## Ta8Nb2MnMo (I4/mmm)
SevenNet-0 (machine-learned potential) results
elastic constant C44: 24.91 GPa
Poisson's ratio (Hill average): 0.439
longitudinal speed of sound in a polycrystal: 4.194 km/s
transverse speed of sound in a polycrystal: 1.382 km/s
elastic Debye temperature: 180.5 K

## tetragonal FeCo<sub>8</sub> (I4/mmm, No. 139)
PBEsol results
density: 9.278 g/cm³
mean distance to the nearest neighbour: 2.427 Å
lattice constant a: 7.380 Å
lattice constant c: 3.466 Å
mean distance from the Fe site to its 12 nearest neighbours: 2.475 Å

## Au3AsSeS2 (Cm)
r²SCAN+rVV10 results
density: 8.547 g/cm³
mean distance to the nearest neighbour: 2.337 Å
lattice constant a: 7.149 Å
lattice constant b: 11.21 Å
lattice constant c: 4.851 Å
β of the conventional cell: 126.1 °

## tetragonal SrCuS<sub>2</sub> (P4/mmm, No. 123)
SevenNet-0 (machine-learned potential) results
volume: 22.3 Å³ per atom

## triclinic In<sub>5</sub>AlAs<sub>2</sub>P<sub>4</sub> (P1, No. 1)
r2SCAN results
hole mass (harmonic mean over directions): 0.217 m_e

## oP10-FeB<sub>4</sub>, (001)-plane biaxial strain: +1.5%
r2SCAN results
lattice constant a: 4.582 Å
lattice constant b: 5.333 Å
lattice constant c: 2.974 Å
density: 4.529 g/cm³
mean distance to the nearest neighbour: 1.774 Å
shortest distance from B to its first shell of neighbours: 1.715 Å
experiment: FeB4 (orthorhombic Pnnm): a = 4.579, b = 5.298, c = 2.999 Å (single crystal X-ray diffraction, on the paper's own axes)

## trigonal YScAu<sub>2</sub>Si<sub>2</sub> (P3m1, No. 156), using the YScAu<sub>2</sub>Ge<sub>2</sub> cell parameters
HSE06 results
calculated band gap: 0.00 eV

## rhombohedral Be<sub>2</sub>Zn<sub>3</sub>S<sub>5</sub> (R3m, No. 160), using the Be<sub>2</sub>Zn<sub>3</sub>Se<sub>5</sub> cell parameters
r2SCAN results
hole mass (harmonic mean over directions): 0.527 m_e

## In2AlTeSe2 (Cm), -1% biaxial strain in the (001) plane
HSE06+D3 results
volume: 30.1 Å³ per atom

## tetragonal InGa<sub>2</sub>AlAs<sub>4</sub> (P-42m, No. 111)
PET-MAD-S 1.6 (machine-learned potential) results
shear modulus (Hill average): 35.58 GPa
Young's modulus (Hill average): 89.66 GPa
elastic constant C11: 94.08 GPa
elastic constant C12: 45.61 GPa
elastic constant C13: 46.47 GPa
elastic constant C33: 95.54 GPa

## Sr3Mg3In2Ga (P-62m)
PET-OMAD-S (machine-learned potential) results
energy of formation: -0.32 eV per atom

## tetragonal Ba<sub>2</sub>SH<sub>2</sub> (I4/mmm, No. 139)
TASK results
calculated band gap: 3.91 eV

## orthorhombic Y<sub>3</sub>SiN (Cmcm, No. 63), (001)-plane biaxial strain: +1%
PBEsol results
density of states within about 0.2 eV of the Fermi level: 0.913 states/eV per atom
energy relative to the unstrained cell: 1.718 meV/atom
mean in-plane stress, positive in tension: 1.552 GPa

## cubic Co<sub>4</sub>N (Pm-3m, No. 221)
r2SCAN results
net moment: 1.35 μB per atom

## orthorhombic Pb<sub>3</sub>CdS<sub>4</sub> (Pmn2<sub>1</sub>, No. 31)
PBEsol results
energy of formation: -0.52 eV per atom

## NaAlAg2Cl6 (R3), at 6 GPa
PBEsol results
elastic Debye temperature: 238.8 K